Calculated properties

- Na₈Ti₃SnO₁₂ [C2], at p = 8 GPa: GGA-PBEsol volume 10.5 Å³/atom
- ScGe₂SbTe₅ [P3m1], (0001) biaxial strain, ε = -1%: rev-vdW-DF2 energy relative to the unstrained cell 1.515 meV/atom, mean in-plane stress, positive in tension -0.852 GPa
- ordered W₀.₅Mo₀.₅Se₀.₇₅Te₁.₂₅ [P3m1], (0001) biaxial strain, ε = -0.8%: GLLB-SC electron effective mass 0.66 m_e
- Mg₅ZnO₆ [Cmmm]: GGA-PBEsol lattice constant a 4.222 Å, lattice constant b 12.67 Å, lattice constant c 4.221 Å, density 4.163 g/cm³, mean distance to the nearest neighbour 2.102 Å
- ordered Sc₀.₅In₀.₅N [P3m1]: PET-OMat-S+D3(BJ) (machine-learned potential) volume 12.0 Å³/atom
- ScGe₂SbS₅ [P3m1]: rVV10 calculated band gap 0.83 eV
- Bi₂SSeTe [R3m]: LDA (remark: doubtful: the gap is so narrow that the bands may be inverted) electron effective mass 0.21 m_e
- Cd4HgTe5 [R3m], +1.6% biaxial strain in the (0001) plane: PET-OMat-S (machine-learned potential) volume 37.3 Å³/atom
- Ni3Cu2Al5 [P4/mmm], -1.5% uniaxial strain along [110]: SCAN (remark: doubtful: the k-mesh, or the interpolation on it, may be too coarse) density of states within about 0.2 eV of the Fermi level 0.263 states/eV per atom
- HfSnGe₂O₈ [Cm]: r²SCAN calculated smallest direct gap 3.104 eV
- SnSi4 [Cm], -1.2% biaxial strain in the (001) plane: MACE-MPA-0 (machine-learned potential) energy relative to the unstrained cell 3.108 meV/atom, mean in-plane stress, positive in tension -1.775 GPa
- cubic SrHfO3 [Pm-3m], at 12 GPa: GGA-PBE longitudinal speed of sound in a polycrystal 6.827 km/s, transverse speed of sound in a polycrystal 3.819 km/s, elastic Debye temperature 533.5 K [experimental value: SrHfO3 (orthorhombic perovskite, Pnma) at ambient pressure: longitudinal speed of sound = 6118 m/s, or 6.118 km/s (ceramic, 298 K, 91% dense, ultrasonic pulse-echo), transverse speed of sound = 3531 m/s, or 3.531 km/s (ceramic, 298 K, 91% dense, ultrasonic pulse-echo), Debye temperature = 490 K (ceramic, from elastic constants, 91% dense, ultrasonic pulse-echo)]
- Ag₂Ni₃SbO₈ [R-3m]: r²SCAN magnetic moment 0.21 μB/atom
- NbS₂, freestanding sheet, in-plane εxx = εyy = +3%: r²SCAN density of states at the Fermi level 1.173 states/eV per atom, energy relative to the unstrained cell 25.90 meV/atom, mean in-plane stress, positive in tension 4.136 N/m
- CrMoO₆, freestanding sheet, in-plane εxx = εyy = +1%: HSE06 (remark: doubtful) electron affinity 7.38 eV
- YSc2In2N5 [I4mm]: GGA-PBEsol calculated smallest direct gap 0.549 eV
- alpha-CsCl, (111) biaxial strain, ε = -0.5%: PW91 energy relative to the unstrained cell 0.274 meV/atom, mean in-plane stress, positive in tension -0.111 GPa
- Ge₃CO₈ [C2]: HSE06@PBE calculated smallest direct gap 5.413 eV
- ordered Ge₀.₅Si₀.₅O₂ [Cmmm], (001) biaxial strain, ε = +3%: GGA-PBE volume 9.3 Å³/atom
- V₃TiS₄Se₄ [P-6m2]: MACE-MPA-0 (machine-learned potential) (remark: doubtful: it includes the strain energy of another functional's geometry) formation energy -0.83 eV/atom
- MoFeCo2P2 [P-62m]: LDA density of states within about 0.4 eV of the Fermi level 0.839 states/eV per atom, spin polarisation near the Fermi level -19.91 %, largest spin moment on one atom 1.852 μB
- Mg₃FePt₂ [Fd-3m]: GGA-PBE formation energy -0.53 eV/atom
- zinc-blende ZnS [F-43m]: LDA (remark: without LO-TO splitting) highest zone-center phonon 300 cm-1 [experimental value: highest zone-centre phonon = 277 cm⁻¹ (Raman scattering at room temperature)]
- Cs₂PtH₃F₃ [Fmm2]: GGA-PBEsol electron effective mass 1.60 m_e
- TiInN₂ [P4/mmm]: PET-OMat-S (machine-learned potential) (remark: without LO-TO splitting) highest zone-center phonon 507 cm-1
- Cu2FeSnSe4 [Fmm2]: GGA-PBE density of states within about 0.4 eV of the Fermi level 0.416 states/eV per atom, largest spin moment on one atom 3.119 μB
- Mn₆GaSn [P-6m2]: GGA-PBEsol lattice constant a 5.233 Å, lattice constant c 4.168 Å, density 8.704 g/cm³, mean distance to the nearest neighbour 2.472 Å, shortest distance from Ga to its first shell of neighbours 2.602 Å, longest distance from Ga to its first shell of neighbours 2.621 Å
- PtSb4 [Ccce]: GGA-PBEsol density of states within about 0.2 eV of the Fermi level 0.580 states/eV per atom
- ordered Mg₀.₅Zn₀.₅O [Pmmn], (010) biaxial strain, ε = +1%: PBE+D3(BJ) calculated smallest direct gap 2.901 eV [experimental value: Mg0.5Zn0.5O (alloy, P63mc): band gap = 4.5 eV (film)]
- ordered In₀.₅Al₀.₅N [P3m1]: GW (G0W0 from PBE) calculated smallest direct gap 1.508 eV [experimental value: In0.5Al0.5N (alloy, wurtzite, P63mc): optical gap = 2.56 eV (film, sputtered on sapphire, degenerate n-type 10^20-10^21 cm-3, Burstein-Moss shifted)]
- MgCo3Ni3Sn6 [Cmm2], +1.6% biaxial strain in the (001) plane: GGA-PBEsol longest distance from Ni to its first shell of neighbours 2.771 Å, strain normal to the (001) plane -0.843 %
- Na₆ZnGa₂ [R-3m]: GGA-PBE bulk modulus 17 GPa